DFT results

Formula  Space group  Case  Functional  Remark  Result  experimental value
A15 Ti₃Au  -  -  r2SCAN+rVV10  -  a-axis length 5.071 Å  a = 5.095 Å (A15)
Ba4B11O20F  Cmc21  on the r2SCAN structure  PBE0  -  calculated E_g 7.45 eV  -
CsYHgSe₃  Cmcm, No. 63  -  rev-vdW-DF2  -  mean atomic volume 30.9 Å^3/atom  volume 30.65 Å³/atom (153 K, diffraction)
AsSeI  P2₁/c, No. 14  -  rev-vdW-DF2  -  a-axis length 8.816 Å; b-axis length 3.934 Å; cell parameter along the c axis 13.190 Å; lattice parameter β 130.14 °  -
rutile manganese difluoride  -  -  optB86b-vdW  without LO-TO splitting  highest-frequency Γ mode without LO–TO splitting 454 cm^-1  highest zone-centre phonon 480.5 cm⁻¹ (rutile, antiferromagnetic, 5 K, Raman scattering)
spinel-type mercuric potassium cyanide  -  -  DFT (r2SCAN)  -  a-axis length 12.824 Å  a = 12.76 Å (spinel)
half-Heusler LaPdBi  -  -  revTPSS  -  mean atomic volume 27.0 Å^3/atom  -
Ca₅(PO₄)₃F (calcium fluoride phosphate)  P6₃/m, No. 176  -  BEEF-vdW  -  elastic stiffness c33 159 GPa; elastic stiffness c44 34.9 GPa; elastic stiffness c66 45.2 GPa  C33 185 GPa (fluoroapatite, single crystal), C44 42.8 GPa (by ultrasound, on a single crystal), C66 50.87 GPa (fluorapatite, single crystal, 298 K, natural Durango crystal, adiabatic, ultrasonic pulse superposition)
L10 platinum manganese  -  -  vdW-DF3-opt2  -  E_form -0.45 eV/atom  -
SrSeO4  P21/c  -  DFT (r2SCAN)  -  E_form -1.86 eV/atom  formation enthalpy -1143 kJ/mol (298 K)
Bi₂ZnB₂O₇ (bismuth zinc oxyborate)  Pba2, No. 32  r²SCAN-relaxed geometry  B3LYP  -  calculated E_g 4.16 eV  Bi2ZnB2O7 (phase not stated): band gap 3.03 eV
NaOsO3  Pnma  -  revPBE+D3  -  a-axis length 5.390 Å; b-axis length 7.586 Å; cell parameter along the c axis 5.335 Å  a = 5.383, b = 7.576, c = 5.324 Å (powder, X-ray diffraction at ambient conditions, on the paper's own axes)
zinc-blende mercuric selenide  -  -  rVV10  without LO-TO splitting  highest-frequency Γ mode without LO–TO splitting 114 cm^-1  highest zone-centre phonon 132 cm⁻¹ (far-infrared reflectivity)
NaSi₃BO₈  P1̄, No. 2  -  vdW-DF2  -  E_form -2.79 eV/atom  -
vacancy-ordered double perovskite cesium tin(IV) bromide  -  -  r2SCAN0  -  mean atomic volume 36.5 Å^3/atom  -
ilmenite magnesium metatitanate  -  -  B3LYP  -  E_form -3.28 eV/atom  formation enthalpy -1572 kJ/mol (powder, 298 K, quoted from thermochemical tables)
3C-silicon carbide  -  -  DFT (LDA)  -  E_form -0.28 eV/atom  formation enthalpy -65.3 kJ/mol, or -0.338 eV/atom (β, cubic, 298 K)
Cr2O3  R-3c  -  r2SCAN+D3  -  spin magnetic moment of Cr 2.34 Bohr magnetons  ordered moment 2.76 μB (for Cr, extrapolated to 0 K)
alpha-molybdenum(VI) oxide  Pnma, No. 62  -  revPBE  it relaxed far from the starting structure; the highest of several in any direction  long-wavelength LO phonon frequency ω_LO 1017 cm^-1  -
WOCl₄ (tungsten(VI) oxytetrachloride)  I4, No. 79  -  rev-vdW-DF2  -  E_form -1.36 eV/atom  formation enthalpy -671.11 kJ/mol (single crystal, 298.15 K, solution calorimetry)
CsInTe2  C2/c  -  RPBE  -  E_form -0.78 eV/atom  -
NiCO₃ (nickel(II) carbonate)  R3̄c, No. 167  -  vdW-DF-cx  -  mean atomic volume 8.8 Å^3/atom  volume 8.98 Å³/atom (diffraction)
Sc2Al  P63/mmc  -  MS2  -  spin magnetic moment of Sc 0.14 Bohr magnetons  -
rock-salt rubidium chloride  -  using the r2SCAN-rVV10 relaxed structure  G0W0 from r2SCAN  -  calculated E_g 8.32 eV  band gap 8.3 eV
manganese metasilicate clinopyroxene  -  -  HSEsol  -  E_form -2.62 eV/atom  MnSiO3 (pyroxmangite, P-1): formation enthalpy -1323 kJ/mol (298 K)
Tl₄Ta₂S₁₁  P1̄, No. 2  -  DFT (r2SCAN)  -  a-axis length 7.974 Å; b-axis length 9.015 Å; cell parameter along the c axis 13.343 Å; α 72.25 °; lattice parameter β 89.06 °; unit cell angle ∠(a, b) 85.27 °  -
GdPd  Cmcm, No. 63  -  RPBE  -  mean atomic volume 24.1 Å^3/atom  volume 22.41 Å³/atom (diffraction)
mullite-type BiMn₂O₅  -  -  vdW-DF-cx  -  E_form -1.71 eV/atom  -
tetragonal bismuth oxide bromide  -  -  PBE0  -  NAC-corrected ω_max at Γ 540 cm^-1  -
cubic tricobalt tetroxide  -  -  PBE0  without LO-TO splitting  highest-frequency Γ mode without LO–TO splitting 742 cm^-1  highest zone-centre phonon 691 cm⁻¹ (normal cubic spinel, Raman)
α-Bi2O2(SeO3)  Aem2  -  DFT (r2SCAN)  of the electrons alone, at long wavelengths  index of refraction (n) 2.16; Δn 0.134  -
chalcopyrite copper gallium selenide  I4̄2d, No. 122  -  HSEsol  -  effective isotropic shear modulus μ 32.9 GPa; polycrystalline Young's modulus E 85.8 GPa; polycrystalline Poisson's ratio ν 0.305; elastic stiffness c11 100 GPa; elastic stiffness c12 58.5 GPa; elastic stiffness c13 60.1 GPa  -